Simulation summary

r²SCAN+D3(BJ)-ATM gives In4GaAs4Sb (space group Cm, monoclinic) a volume of 28.1 Å³/atom.
r²SCAN+SOC gives La2PdGa (space group P4/mmm, tetragonal) a volume of 25.8 Å³/atom.
PET-OMat-S (machine-learned potential) predicts that AlTe (space group Fm-3m, cubic) has a volume of 25.1 Å³/atom.
DFT-PBEsol gives HfZrNb2Sn2 (space group I4mm, tetragonal) a volume of 20.5 Å³/atom.
PET-OMAD-S (machine-learned potential) predicts that Na2LaSbS4 (space group P2/m, monoclinic) has a volume of 23.6 Å³/atom.
DFT (r2SCAN) predicts that CsSnSe3 (space group P-1) has a volume of 36.4 Å³/atom.
DFT (r2SCAN) predicts that perovskite InCrO3 (remark: not the ground state) has a volume of 10.5 Å³/atom.
Measurements on K2NaCrF6 (Fm-3m) find a volume of 14.17 Å³/atom (293 K, diffraction). hybrid DFT (HSE06) predicts that K2NaCrF6 (space group Fm-3m, cubic) has a volume of 14.4 Å³/atom.
r²SCAN+D3(BJ) gives CsIrS2 (space group P63/mmc, hexagonal) a volume of 22.0 Å³/atom.
DFT-PBEsol predicts that InGa3Al4Sb8 (space group C2, monoclinic) has a volume of 29.7 Å³/atom.
rev-vdW-DF2 predicts that V2Mo2S4Te3Se (space group Pm, monoclinic) has a volume of 20.7 Å³/atom.
r²SCAN+D3(BJ) predicts that Al5GaTe6 (space group Cm, monoclinic) has a volume of 31.2 Å³/atom.